Crystal	Symmetry	System	Method	Remark	Top optical phonon [cm-1]	experiment
ZrW2MoN4	P2/m	-	SevenNet-0 (machine-learned potential)	without LO-TO splitting	653	-
ordered Ti$_{0.5}$Zr$_{0.5}$S$_2$	P3m1	ε_[11-20] = +0.75%, uniaxial	PBE+D3(BJ)	without LO-TO splitting	363	-
ErYInCd	F-43m	-	PET-OMat-S (machine-learned potential)	without LO-TO splitting	133	-
Al$_2$O$_3$	R3m	biaxially strained by -3% in the (0001) plane	GGA-PBEsol	without LO-TO splitting	977	unstrained Al2O3 (corundum, R-3c): highest zone-centre phonon 751 cm⁻¹ (ceramic, Raman backscattering)